Calculated properties

Compound; Space group; System; Method; Remark; Result; measured
InTl5Au6Ba2; Pm, no. 6; -; DFT (r2SCAN); -; "mean distance from In to its 7 nearest neighbours 3.024 Å; mean distance from Tl to its 7 nearest neighbours 3.080 Å"; -
K2S2O5; P21/m, no. 11; -; hybrid DFT (HSE06); -; "lattice constant a 6.995 Å; lattice constant b 6.194 Å; lattice constant c 7.719 Å; density 2.248 g/cm³; mean distance to the nearest neighbour 1.764 Å; β of the conventional cell 100.9 °"; a = 6.921, b = 6.16, c = 7.537 Å (single crystal, 298 K, single-crystal X-ray diffraction, on the paper's own axes), density 2.3 g/cm³ (298 K)
AlLa2Si; Pmc21, no. 26; (010) surface, 18.2 Å film; DFT (r2SCAN); -; "mean distance to the nearest neighbour 2.874 Å; distance between the film's outermost nuclei 16.74 Å; shortest distance between two atoms 2.563 Å"; -
Cu2AlBSe4; I-4; (100) surface, 8.1 Å film; PET-MAD-S 1.6 (machine-learned potential); doubtful: the cells may differ in a second way, such as a distortion that only some of them made, so their differences needn't come from the stated change; surface energy 0.9 J/m2; -